When AgBrCl (P21/m) (+2% uniaxial strain along [010], other dimensions held) is calculated with r2SCAN+D3(BJ), the density of states N(E) averaged over approximately E$_{F}$ ± 0.2 eV is 0.755 states/eV per atom, the total energy per atom referenced to zero strain is 2.092 meV/atom and the uniaxial stress (tension positive) is 1.219 GPa.
We ran DFT-r2SCAN on TaWSi$_{2}$ (P$\bar{6}$m2) (on the lattice of WMoSi2) and found that its density of states N(E) averaged over approximately E$_{F}$ ± 0.2 eV is 0.502 states/eV per atom, its average electron speed at the Fermi level is 4.934 10⁵ m/s, its Drude ħω_p (rms average over x, y and z) is 5.089 eV, its unscreened plasma energy in the basal plane is 4.810 eV, its intraband plasma frequency ω$_{p}$ (E ∥ c) is 5.605 eV and its ρ$_{0λ}$ averaged over transport directions is 10.49 10⁻¹⁶ Ω m².
We ran DFT-r2SCAN on Rb2Na4Ag2S3O (Pm) (remark: doubtful: the cell and its end members may not have kept one structure) and found that its formation energy referenced to the Pnnm phases of RbNa$_{2}$AgO$_{2}$ and RbNa$_{2}$AgS$_{2}$ is 20.09 meV/atom.
We ran DFT-PBEsol on AlGa$_{2}$InSb$_{2}$As$_{2}$ (Cm) (-1% uniaxial strain along [001]) (remark: without LO-TO splitting) and found that its maximum zone-center phonon frequency (no LO-TO splitting) is 338 cm^-1.
When antimony selenobromide (SbSeBr) (P2$_{1}$/m) is calculated with HSE06+D3, the D$_{calc}$ is 4.930 g cm⁻³, the mean nearest-neighbor separation is 2.722 Å, the a is 6.356 Å, the unit-cell edge length b is 4.051 Å, the c lattice constant is 7.342 Å and the β (conventional cell) is 89.72 deg. In experiments on SbSeBr (Pnma), the density is 5.57 g/cm³ (298 K, X-ray).
We ran MACE-MPA-0 (machine-learned potential) on RuMgGe$_{2}$O$_{6}$ (C2/m) and found that its B$_{0}$ is 90 GPa.
When Al$_{2}$In$_{2}$PAs$_{3}$ (P3m1) (+1.2% biaxial strain in the (10-10) plane) is calculated with PET-MAD-S 1.6 (machine-learned potential), the total energy per atom referenced to zero strain is 3.037 meV/atom and the average of the two in-plane principal stresses (tension taken as positive) is 1.550 GPa.
We ran DFT-PBEsol on NbFr$_{2}$SeCl$_{5}$ (I4mm) and found that its harmonic mean of the directional hole effective masses is 1.510 m0, its Hill shear modulus is 5.36 GPa, its Hill-averaged Young's modulus is 13.84 GPa, its elastic constant C$_{11}$ is 20.86 GPa and its elastic constant C$_{12}$ is 5.91 GPa.
We ran DFT-PBEsol on In$_{3}$Fe$_{2}$ (P$\bar{3}$m1) and found that its magnetic moment per atom is 0.85 μB per atom.
When ordered HgS$_{0.8}$Se$_{0.2}$ (R3m) is calculated with DFT-r2SCAN, the formation energy per atom is -0.23 eV/atom.
When FeNaO$_{3}$ (R$\bar{3}$c) is calculated with DFT-r2SCAN (remark: not the ground state), the magnetic moment per atom is 0.00 μB per atom.
When MgCuZn2O4 (Pmm2) is calculated with rVV10, the B$_{0}$ is 61 GPa.
We ran DFT-HSE06 on BiYO$_{2}$S (P3m1) and found that its computed band-gap energy is 3.33 eV.
When Zn$_{2}$BeTe$_{3}$ (P3m1) is calculated with DFT-PBEsol, the formation energy per atom is -0.35 eV/atom.
When pyrite-type SiN$_{2}$ (+2% uniaxial strain along [111]) is calculated with DFT-r2SCAN, the a is 4.466 Å, the D$_{calc}$ is 4.185 g cm⁻³, the mean nearest-neighbor separation is 1.618 Å, the distance from nitrogen to the closest atom in its first coordination shell is 1.475 Å, the longest center-to-vertex distance in the N coordination polyhedron is 1.484 Å and the average transverse strain is -0.140 %. When unstrained SiN2 (Pa-3) is measured, a = 4.437 Å.
We ran optPBE-vdW on Zr$_{2}$Ta$_{2}$GeSi (P4mm) (on the lattice of Ta2V2GeSi) and found that its density of states N(E) averaged over approximately E$_{F}$ ± 0.2 eV is 0.537 states/eV per atom.
We ran DFT-r2SCAN on SrBaCs$_{2}$AsSb (Pmm2) and found that its maximum zone-centre vibrational frequency of the computational cell is 136.0 cm^-1 and its formation energy referenced to the P4mm phases of Cs$_{2}$Sr$_{2}$AsSb and Cs$_{2}$Ba$_{2}$AsSb is 10.54 meV/atom.
We ran DFT-HSE06 on MoMnTa$_{8}$ (P$\bar{1}$) (at 10 GPa) and found that its computed band-gap energy is 0.00 eV.
When GaPt$_{4}$Si (P4/mmm) is calculated with DFT-r2SCAN, the ρλ figure of merit for c-axis transport is 17.23 10⁻¹⁶ Ω m².
We ran DFT-PBEsol on RuW$_{3}$ (Pm$\bar{3}$n) and found that its Poisson's ratio (Voigt–Reuss–Hill average) is 0.313, its longitudinal wave velocity of the polycrystalline aggregate is 5.382 km s⁻¹, its polycrystalline transverse sound velocity is 2.808 km s⁻¹ and its Debye temperature (elastic) is 376.9 K.
When Al$_{2}$SrTe$_{4}$ (Cccm) is calculated with DFT (LDA) (remark: doubtful: it includes the strain energy of another functional's geometry), the formation energy per atom is -0.85 eV/atom.
We ran revM06 on γ-indium monoselenide (R3m) (at 2 GPa) and found that its computed lowest direct bandgap is 2.517 eV. As measured, InSe (rhombohedral, R3m) at ambient pressure has a smallest direct gap of 1.35 eV.
We ran r2SCAN+rVV10 on CuFeC$_{5}$N$_{6}$O (I4mm) (-1.2% biaxial strain in the (001) plane) and found that its average volume per atom is 18.9 A^3/atom.
When ZrHf$_{2}$S$_{2}$Te$_{2}$Se$_{2}$ (C2/m) is calculated with HSE06+D3(BJ) (remark: doubtful: it includes the strain energy of another functional's geometry), the formation energy per atom is -1.45 eV/atom.
We ran DFT-PBEsol on HgNiRhSc (F$\bar{4}$3m) and found that its average volume per atom is 15.5 A^3/atom.
When NbWCr2 (Fm-3m) is calculated with DFT-PBEsol (remark: without LO-TO splitting), the maximum zone-center phonon frequency (no LO-TO splitting) is 286 cm^-1.
We ran DFT-r2SCAN on Mg2Cd2STe3 (Cm) (at 0.5 GPa) and found that its longest center-to-vertex distance in the Mg coordination polyhedron is 2.843 Å and its relative change in volume ΔV/V$_{0}$ is -1.133 %.
When Ru2CoAl3 (P4/mmm) is calculated with WC, the average volume per atom is 12.7 A^3/atom.
When IrMo$_{2}$Ti (F$\bar{4}$3m) is calculated with DFT-r2SCAN, the density of states N(E) averaged over approximately E$_{F}$ ± 0.2 eV is 0.742 states/eV per atom, the average electron speed at the Fermi level is 3.545 10⁵ m/s, the Drude ħω_p (rms average over x, y and z) is 4.206 eV and the ρ$_{0λ}$ averaged over transport directions is 11.52 10⁻¹⁶ Ω m².
When GaHgRhIr (F$\bar{4}$3m) is calculated with DFT-HSE06 (remark: without LO-TO splitting), the maximum zone-center phonon frequency (no LO-TO splitting) is 181 cm^-1.
We ran PET-OMAD-S (machine-learned potential) on MoV (P4/nmm) (2 + 2 superlattice) and found that its formation energy per atom is -0.10 eV/atom.
When Al$_{3}$Pt$_{2}$Pd (P4/mmm) (on the lattice of PdNi2Al3) is calculated with DFT-PBEsol, the ρλ figure of merit for c-axis transport is 10.24 10⁻¹⁶ Ω m².